Calculated properties

At the DFT-PBEsol level, W3MoCo2 (Fmm2) shows a v_L (polycrystal) of 5.773 km/s, a transverse elastic wave velocity in the polycrystal of 3.114 km/s and a Debye temperature from elastic wave velocities of 431.9 K.
At the PBEsol+DMFT level, Pt3Ru (P4/mmm) shows a maximum long-time d-shell magnetic moment in the paramagnetic phase of 0.268 Bohr magnetons, a largest instantaneous d-shell magnetic moment of 1.603 Bohr magnetons and an effective mass enhancement of 1.109.
According to GAM, AsRhSr (P63/mmc) has a cell volume per atom of 24 Å^3/atom.
At the B3LYP level, chalcopyrite CuInS2 (I-42d) (-2% biaxial strain in the (100) plane) shows a theoretical lowest direct band-gap energy E_dir of 1.442 eV, an E_strained − E_unstrained of 4.233 meV atom⁻¹ and an average in-plane stress (tensile positive) of -1.519 GPa. Experimentally, unstrained CuInS2 (chalcopyrite, I-42d) has a band gap of 1.53 eV (single crystal, 300 K, spectroscopic ellipsometry).
At the DFT-HSE06 level, Al2InGaN4 (Amm2) (remark: without LO-TO splitting) shows a highest-frequency Γ mode without LO–TO splitting of 739 cm-1.
At the DFT-PBEsol level, CoAuAgIn2 (P3m1) shows a lowest zone-center optical phonon frequency (negative if imaginary) of 62.47 cm-1.
At the DFT-r2SCAN level, GeHf2O8Ti (Cmm2) shows a heat of formation of -3.1 eV/atom.
According to MACE-MPA-0 (machine-learned potential), Cu2MgO2S2Sr2 (I4/mmm) (remark: without LO-TO splitting) has a highest-frequency Γ mode without LO–TO splitting of 597 cm-1.
According to DFT (LDA), ordered AgZnInTe1.5Se1.5 (P1) (remark: doubtful: it includes the strain energy of another functional's geometry) has a mixing energy relative to AgZnInTe3 and AgZnInSe3 in the Cm structure of 8.405 meV atom⁻¹.
At the SCAN+rVV10 level, GeHf (Pnma) shows a mean density of states in a window of roughly ±0.4 eV centred on E_F of 0.257 states/eV per atom.
According to DFT (LDA), BBaO3 (P1) (external pressure of 3 GPa) has a theoretical lowest direct band-gap energy E_dir of 3.801 eV.
According to r2SCAN+rVV10+SOC, BaLu4O8Pb (Amm2) ((001) in-plane biaxial strain of -3%) has a theoretical lowest direct band-gap energy E_dir of 3.146 eV.
At the r2SCAN+D3(BJ) level, InSSb3Se4Te (Cm) shows a heat of formation of -0.4 eV/atom.
According to DFT-PBEsol, SrErAu2Ga2 (P-3m1) has a cell volume per atom of 22 Å^3/atom.
At the DFT-PBEsol level, MoO6TaV (P42nm) (remark: not the ground state) shows a theoretical band gap of 0.0 eV.
At the DFT-r2SCAN level, Sr4ZnAl (P4/mmm) (on the lattice of Ca4ZnAl) shows a theoretical band gap of 0.0 eV.
At the TM level, AgGaNi2 (P4/mmm) shows a heat of formation of -0.1 eV/atom.
According to MACE-MPA-0 (machine-learned potential), PbSe6Sn5 (C2/m) (remark: without LO-TO splitting) has a highest-frequency Γ mode without LO–TO splitting of 140 cm-1.
At the PET-OMAD-S (machine-learned potential) level, PbCdSnSe3 (P3m1) (on the lattice of PbCdSnS3) shows a lowest zone-center optical phonon frequency (negative if imaginary) of 67.48 cm-1.
At the r2SCAN+D3(BJ) level, Hf3Se2 (I4/mmm) ([110] axis strained uniaxially by +1.5%) shows a mean density of states in a window of roughly ±0.2 eV centred on E_F of 0.299 states/eV per atom, an E_strained − E_unstrained of 3.938 meV atom⁻¹ and a uniaxial stress σ (positive in tension) of 3.817 GPa.
According to HISS, YRhIn2 (Cmcm) has a theoretical band gap of 0.0 eV.
At the DFT-PBEsol level, Cl2Fe2OS2Sr2 (I4/mmm) ([001] axis strained uniaxially by -1%) shows a cell volume per atom of 18 Å^3/atom.
At the WC level, InMgNi (I4mm) shows a cell volume per atom of 17 Å^3/atom.
According to BEEF-vdW, Cr2MnZr (F-43m) (at the lattice parameters of TiCr2Mn) has a mean density of states in a window of roughly ±0.2 eV centred on E_F of 0.683 states/eV per atom, a mean carrier speed at the Fermi energy of 4.028 10⁵ m/s and a highest spin moment of any atom of 0.001 Bohr magnetons.